Q: What does r2SCAN+D3(BJ) give for C16H6Cl2N4 in P2_1/c, #14 (at 3 GPa)?
A: The atomic volume is 10 A^3/atom.
Measurements on C16H6Cl2N4 (P21/c) at ambient pressure find a volume of 11.69 Å³/atom (296 K, diffraction).

Task: estimate the DFT-r2SCAN result for AlGa6N3P4 in R3m, #160.
Answer: atomic volume 16 A^3/atom

Q: What does MACE-MPA-0 (machine-learned potential) give for In2Au3Pd3 in Pmmm, #47 (-1% axial strain in the [001] direction)?
A: The atomic volume is 18 A^3/atom.

Task: estimate the PET-OMat-S (machine-learned potential) result for TiZnO3 in R-3, #148.
Answer: atomic volume 11 A^3/atom

Q: What does PET-OMat-S (machine-learned potential) give for Li2NaCs2Br5 in P-1, #2?
A: The atomic volume is 37 A^3/atom.

Q: What does DFT-r2SCAN give for HgSn4Se5 in I4/m, #87?
A: The atomic volume is 27 A^3/atom.

Task: estimate the HSE12s result for CuIn4O7 in C2/m, #12.
Answer: atomic volume 13 A^3/atom

Q: What does r2SCAN+D3(BJ) give for Al2Se5 in C2/m, #12 (at 3 GPa)?
A: The atomic volume is 23 A^3/atom.

Q: What does rev-vdW-DF2 give for SbAs in Pmma, #51 (Pmma-type order, 33% pairs of dissimilar atoms)?
A: The atomic volume is 27 A^3/atom.
Experiment gives SbAs (R-3m) a volume of 25.35 Å³/atom (diffraction).

Q: What does OFR2 give for Ge3Si2C3 in Fmm2?
A: The atomic volume is 13 A^3/atom.

Q: What does MS0 give for Ru7Rh in Fm-3m, #225?
A: The atomic volume is 13 A^3/atom.

Q: What does DFT-PBEsol give for Rh2USi2 in I4/mmm, #139 (+3.6% equibiaxial strain in (110))?
A: The atomic volume is 17 A^3/atom.
In experiments on unstrained Rh2USi2 (I4/mmm), the volume is 16.10 Å³/atom (diffraction).

Task: estimate the DFT-PBEsol result for La2Zr2O7 in C2/m.
Answer: atomic volume 18 A^3/atom
Experimentally, La2Zr2O7 (Fd-3m) has a volume of 14.26 Å³/atom (diffraction).

Q: What does DFT-r2SCAN give for Co2Sc in Fd-3m, #227 (remark: doubtful)?
A: The atomic volume is 14 A^3/atom.
In the lab, it shows a volume of 13.63 Å³/atom (diffraction).

Task: estimate the MS1 result for In2MoNaF6 in Fm-3m, #225.
Answer: atomic volume 16 A^3/atom

Task: estimate the DFT-HSE06 result for 21H-SiC (-2% equibiaxial strain in (0001)).
Answer: atomic volume 10 A^3/atom
Experimentally, unstrained SiC (R3m) has a volume of 10.36 Å³/atom (diffraction).

Q: What does DFT-PBEsol give for SnPbIn2Rb2 in P4mm, #99?
A: The atomic volume is 36 A^3/atom.

Task: estimate the DFT-PBEsol result for PtAgKF6 in P312, #149.
Answer: atomic volume 18 A^3/atom

Task: estimate the DFT-PBEsol result for AlIn5N4P2 in P3m1, #156 (+1% axial strain in the [11-20] direction).
Answer: atomic volume 18 A^3/atom

Q: What does DFT-PBEsol give for Co4FeCr3 in Pmm2, #25?
A: The atomic volume is 10 A^3/atom.

Task: estimate the DFT-r2SCAN result for ReB3 in R-3m, #166 (-1.5% equibiaxial strain in (0001)).
Answer: atomic volume 9 A^3/atom

Task: estimate the DFT-r2SCAN result for AlAsSSe3 in P1 (-0.8% uniaxial strain along [010]).
Answer: atomic volume 27 A^3/atom

Q: What does DFT-PBEsol give for AgCaAs in P-62m, #189?
A: The atomic volume is 21 A^3/atom.
When it is measured, the volume is 21.32 Å³/atom (diffraction).

Task: estimate the DFT-PBEsol result for Ti4GeC2P in P-6m2 (-1% uniaxial strain along [11-20]).
Answer: atomic volume 13 A^3/atom